DFT results

## FeCo3Ni3 in P63/m
r2SCAN meta-GGA results
formation energy: -0.05 eV per atom

## Sr2TeCl2 in P-3m1
r²SCAN+rVV10 results
formation energy: -2.56 eV per atom

## V3Zn in Pm-3n
r2SCAN meta-GGA results
formation energy: -0.02 eV per atom

## Pd5GaP in P4/mmm
GGA-PBEsol results
formation energy: -0.61 eV per atom

## CoGa3 in P42/mnm
revTPSS results
formation energy: -0.30 eV per atom
experimental value: formation enthalpy -118 kJ/mol (give or take 0.023, by high-temperature direct synthesis calorimetry)

## BaZrN2 in P4/nmm
r2SCAN meta-GGA results
formation energy: -1.51 eV per atom

## ordered Mg0.5Cd0.5Te in I-42d
r2SCAN meta-GGA results
formation energy: -0.81 eV per atom

## CsSc(SO4)2 in P-3m1
r²SCAN+rVV10 results
formation energy: -2.25 eV per atom
experimental value: CsSc(SO4)2 (trigonal, anhydrous alum type, P321): formation enthalpy -619.4 kcal/mol (298 K, solution calorimetry)